Calculations on P_S in zinc-blende ZnS in F-43m, No. 216 (1 in 16) with PBEsol yield a theoretical widest gap near the Fermi level of 1.921 eV and a theoretical gap between filled and empty levels of 0.000 eV. Experiment gives undoped ZnS (β, F-43m) a band gap of 3.6 eV (0 K). With r2SCAN, we obtain for neutral Cu_i in monoclinic Mg2Cd2ZnTe5 in Cm, No. 8 (40-atom cell) a theoretical widest gap near the Fermi level of 1.245 eV and a theoretical gap between filled and empty levels of 0.000 eV. Calculations on S_O in monoclinic PNO in Cc, No. 9 (1 in 12) with BLYP yield a theoretical widest gap near the Fermi level of 4.761 eV and a theoretical gap between filled and empty levels of 4.761 eV. With HSE06, we obtain for a neutral O vacancy (next to 1 Ge and 1 Ti) in ZrTiGe2O8 in P2 (24-atom cell) a theoretical widest gap near the Fermi level of 2.383 eV and a theoretical gap between filled and empty levels of 2.383 eV. With LDA, we obtain for Bi2Ge3O9 in P63/m a theoretical widest gap near the Fermi level of 3.039 eV and a theoretical gap between filled and empty levels of 3.039 eV. With HSE06, we obtain for Cd substituting for In (site 3 of 4) in Y3ScIn4N8 in Cm (1 in 8) a theoretical widest gap near the Fermi level of 1.477 eV, a theoretical gap between filled and empty levels of 0.000 eV, a net spin moment of the cell of 1 μB and a largest spin moment on one atom of 0.261 μB. With r2SCAN, we obtain for neutral Se_S (site 5 of 5) in monoclinic Pb5SnS5Se in Pm, No. 6 (24-atom cell) a theoretical widest gap near the Fermi level of 0.293 eV and a theoretical gap between filled and empty levels of 0.293 eV. Calculations on neutral V_Cu in orthorhombic CsCuSe4 in P212121, No. 19 (48-atom cell) with HSE06 yield a theoretical widest gap near the Fermi level of 0.950 eV, a theoretical gap between filled and empty levels of 0.069 eV and a largest spin moment on one atom of 0.125 μB. With r2SCAN+rVV10, we obtain for Mo_As in triclinic Cu3As2O8 in P-1, No. 2 (1 in 4) (remark: not the ground state) a theoretical widest gap near the Fermi level of 0.899 eV and a theoretical gap between filled and empty levels of 0.000 eV. With HSE06, we obtain for N_P in tetragonal Ba4P2S in I41/amd, No. 141 (1 in 8) a theoretical widest gap near the Fermi level of 1.746 eV and a theoretical gap between filled and empty levels of 1.746 eV. Calculations on hexagonal AgAuAl2O4 in P-6m2, No. 187 with r2SCAN0 yield a theoretical widest gap near the Fermi level of 2.481 eV and a theoretical gap between filled and empty levels of 2.481 eV. Calculations on monoclinic AgH3NBr in P21/m, No. 11 with HSE06 yield a theoretical widest gap near the Fermi level of 3.820 eV and a theoretical gap between filled and empty levels of 3.820 eV. Calculations on Se substituting for P (site 2 of 5) in InAl4P5 in Cm (6.67% Se) with HSE06 yield a theoretical widest gap near the Fermi level of 2.150 eV and a theoretical gap between filled and empty levels of 0.000 eV. Calculations on neutral V_F (next to 1 Mn and 2 Zn) in orthorhombic MnZnF4 in Pnc2, No. 30 (24-atom cell) with LDA (remark: not the ground state; doubtful) yield a theoretical widest gap near the Fermi level of 0.904 eV. With HSE06, we obtain for Se_S (site 1 of 2) in monoclinic Bi2S3O12 in C2/c, No. 15 (1 in 6) a theoretical widest gap near the Fermi level of 5.675 eV and a theoretical gap between filled and empty levels of 5.675 eV. Calculations on Pd_Si in FeSi-type RuSi in P213, No. 198 (6.25% Pd) with ωB97X (remark: doubtful) yield a theoretical widest gap near the Fermi level of 3.724 eV and a theoretical gap between filled and empty levels of 3.724 eV. When undoped RuSi (P213) is measured, the band gap is 0.31 eV (activated resistivity). Calculations on CuCo2As2O8 in P-1 with HSEsol (remark: doubtful) yield a theoretical widest gap near the Fermi level of 2.605 eV. Calculations on Ca_Zr in monoclinic ZrS3 in P21/m, No. 11 (1 in 8) with DD-r2SCANH yield a theoretical widest gap near the Fermi level of 1.065 eV, a net spin moment of the cell of 2 μB and a largest spin moment on one atom of 0.271 μB. In experiments on undoped ZrS3 (P21/m), the band gap is 1.91 eV. Calculations on neutral V_Ga (site 4 of 4) in monoclinic Ga4AlP3As2 in Cm, No. 8 (30-atom cell) with r2SCAN yield a theoretical widest gap near the Fermi level of 1.681 eV and a theoretical gap between filled and empty levels of 0.000 eV. With HSE06, we obtain for neutral Li_i in tetragonal Cs2Rb2OBr2 in I4/mmm, No. 139 (35-atom cell) a theoretical widest gap near the Fermi level of 2.052 eV and a theoretical gap between filled and empty levels of 0.000 eV. Calculations on neutral V_Sn in orthorhombic CsKZnSn in Ama2, No. 40 (32-atom cell) with GW (G₀W₀@r2SCAN) (remark: doubtful) yield a theoretical widest gap near the Fermi level of 0.516 eV and a theoretical gap between filled and empty levels of 0.516 eV. Calculations on Te substituting for Br in Ba2HgO2Br2 in C2/m (1 in 8) with PBEsol yield a theoretical widest gap near the Fermi level of 2.155 eV and a theoretical gap between filled and empty levels of 0.110 eV. Calculations on Sb_Te (site 4 of 4) in monoclinic WMo3S4Te4 in Cm, No. 8 (1 in 16) with rev-vdW-DF2 yield a theoretical widest gap near the Fermi level of 0.262 eV and a theoretical gap between filled and empty levels of 0.000 eV. Calculations on Ca_Na in monoclinic NaO4I in C2/c, No. 15 (1 in 4) with LDA yield a theoretical widest gap near the Fermi level of 1.864 eV and a theoretical gap between filled and empty levels of 0.000 eV.